Compound & Space group & Case & lab value & Theory & Remark & Result \\
\hline
Ni3Sb & I4/mmm & - & Ni3Sb (Pmmn): volume 13.02 Å³/atom (diffraction) & r²SCAN & - & volume 12.6 Å³/atom \\
Ti2Pd2InSb & Fdd2 & neutral Pd interstitial, 24-atom cell, from the pure elements & - & optB86b-vdW & doubtful: it includes the strain energy of another functional's geometry & defect formation energy -0.14 eV \\
KAgZrF6 & P312 & - & - & r2SCAN+rVV10 & - & computed widest gap near the Fermi level 3.767 eV; computed gap between filled and empty levels 3.767 eV \\
orthorhombic Ca1 Mg2 S3(0 1 0) surface & Immm & 13.5 Å film & - & r²SCAN & - & computed smallest direct gap 3.716 eV \\